{"compound": "BaAl2B2O7", "space_group": "R32", "system": "Va_Ba^×, 48-atom host supercell", "method": "DFT (PBEsol)", "net spin magnetization integrated over the cell [Bohr magnetons]": 1.986, "largest single-site spin moment (m_max) [Bohr magnetons]": 0.139}
{"compound": "In4TeSeS2", "space_group": "P3m1", "system": "As substituting for Se, 1 in 4", "method": "PBE+D3(BJ)", "remark": "doubtful: the moment doesn't fit the electron count, so bands are partly filled on this k-mesh", "net spin magnetization integrated over the cell [Bohr magnetons]": 0.555, "largest single-site spin moment (m_max) [Bohr magnetons]": 0.054}
{"compound": "ordered Sn0.2Si0.8C", "space_group": "P3m1", "system": "B_C (site 1 of 5), 20% B-doped", "method": "hybrid DFT (HSE06)", "calculated electronic gap between occupied and empty levels [eV]": 0.000}
{"compound": "Ta", "system": "(111)-cut slab, ca. 10 Å thick, outermost tantalum exchanged for titanium", "method": "DFT (PBE)", "calculated band gap [eV]": 0.0}
{"compound": "In2GaSb3", "space_group": "P3m1", "system": "Hg_In (site 2 of 2), substitution level 1/8", "method": "AM05", "remark": "doubtful: it includes the strain energy of another functional's geometry", "energy of substitution [eV]": 0.5}
{"compound": "AuCuSn8", "space_group": "C222", "system": "(010) surface, 17.4 Å film", "method": "DFT (r2SCAN)", "workfunction [eV]": 4.1}
{"compound": "HfTi2N3", "space_group": "I4/mmm", "method": "MACE-MPA-0 (machine-learned potential)", "elastic stiffness coefficient c44 [GPa]": 118.0, "polycrystalline Poisson's ratio ν (Hill average)": 0.266, "polycrystalline longitudinal sound velocity [km/s]": 7.308, "isotropic aggregate V_S [km/s]": 4.126, "Debye temperature from elastic wave velocities [K]": 625.0}
{"compound": "GeSiN2O", "space_group": "P21", "system": "S_N (next to 1 Ge and 2 Si), 12.5% S-doped", "method": "DFT (PBEsol)", "calculated largest gap near E_F [eV]": 1.604, "calculated electronic gap between occupied and empty levels [eV]": 0.198}
{"compound": "SnSb2Te4", "space_group": "R-3m", "system": "Te_Sb^×, 28-atom host supercell", "method": "rev-vdW-DF2", "calculated electronic gap between occupied and empty levels [eV]": 0.000}
{"compound": "C54-TiSi2", "system": "(100) slab, film 7.1 angstroms in thickness", "method": "PET-MAD-S 1.6 (machine-learned potential)", "γ_surf [J m⁻²]": 2.2}
{"compound": "Au3CuSn4", "space_group": "C2/m", "system": "(100) surface, 5.4 Å film", "method": "DFT (PBEsol)", "mean nearest-neighbour distance [Å]": 2.654, "film thickness t from the outermost nuclear positions [Å]": 5.074, "shortest interatomic distance d_min [Å]": 2.538}
{"compound": "Sn3GeS4Se4", "space_group": "P3m1", "method": "PBE+D3(BJ)", "calculated direct band gap [eV]": 0.544}
{"compound": "ordered InTe0.5Se0.5", "space_group": "P3m1", "method": "r²SCAN+D3(BJ)", "formation energy from the elements [eV per atom]": -0.5}
{"compound": "rock-salt LiCl", "method": "HSE06@PBE", "calculated band gap [eV]": 7.9, "experiment": "band gap = 9.4 eV"}
{"compound": "LiPt3CdZn3", "space_group": "P-4m2", "system": "Ag substituting for Li, 1 in 4", "method": "DFT (PBEsol)", "DOS near E_F (about ±0.4 eV) [states/eV per atom]": 0.336}
{"compound": "TaMo3S6Se2", "space_group": "Pm", "method": "DFT-LDA", "remark": "doubtful: the average over energy may be far from the value at the Fermi level itself, and can even change the other way", "DOS near E_F (about ±0.4 eV) [states/eV per atom]": 0.259}